PBEsol gives Sr₂GaTaO₆ [I4/m] (-1% uniaxial strain along [001]) a lattice constant a of 5.568 Å, a cell parameter along the c axis of 7.856 Å, a calculated density of 7.116 g/cm³, a mean distance to the closest neighbouring atom of 2.099 Å, a min. O–1NN distance of 1.957 Å and a maximum first-shell O–neighbour separation r_max of 1.988 Å. As measured, unstrained Sr2GaTaO6 (I4/m) has a = 5.575, c = 7.895 Å (298 K, diffraction).
PBEsol predicts that MgZnAsF [P3m1] has a V/N of 20.3 Å³/atom.
PBE gives InGaAlN₃ [Cm] (-2.4% biaxial strain in the (010) plane) a directional harmonic mean hole mass ⟨1/m_h*⟩⁻¹ of 0.553 m₀, an energy difference ΔE with respect to the unstrained lattice of 14.95 meV/atom and an average of the two in-plane principal stresses (tension taken as positive) of -7.705 GPa.
r²SCAN gives fluorite-type LaH2 [Fm-3m] a DOS near E_F (about ±0.2 eV) of 0.301 states/eV per atom and an average v_F of 5.378 10⁵ m/s.